Simulation summary

r²SCAN predicts that Pd2B in No. 58 (+0.75% biaxial strain parallel to (001)) has an average volume per atom of 13 Å³/atom. Experiment gives unstrained Pd2B (Pnnm) a volume of 12.47 Å³/atom (diffraction).
HSE03 predicts that Cu4KS3 in No. 123 (+1% biaxial strain parallel to (001)) has an average volume per atom of 18 Å³/atom.
HISS gives KHBr2 in No. 166 an average volume per atom of 37 Å³/atom.
PET-OMat-S (machine-learned potential) gives Co2Ti3Si3 in No. 63 an average volume per atom of 14 Å³/atom.